Computed values

At the a search for surface states (r2SCAN) level, tetragonal BeCdGe₂P₄ (I4̄) shows a surface band gap (semilocal DFT) of 1.19 eV.
According to r2SCAN+rVV10, orthorhombic B₂NbW (Amm2) has a magnetic moment per atom of 0.0 μB/atom.
At the r2SCANh level, Mg4Ga8Sn3SiN16 (I-4m2) shows a theoretical band gap of 2.7 eV.
According to r2SCAN+rVV10, rhombohedral Ba₃Lu₄O₉ (R3) has a volume per atom of 16 Å³/atom. Experimentally, it has a volume of 16.24 Å³/atom (diffraction).
According to r2SCAN, Rb2TiTeO6 (Fm-3m) has an enthalpy of formation of -2.0 eV/atom.
At the r2SCAN+rVV10 level, orthorhombic Al₄Ho₃Pt₄ (Immm) shows an enthalpy of formation of -1.2 eV/atom.
According to r2SCAN+U, monoclinic Fe₂O₅P (C2/c) has an enthalpy of formation of -2.1 eV/atom.
According to an optimally tuned hybrid with spin-orbit coupling, LaIn3S6 (P21/m) has a theoretical band gap of 2.2 eV.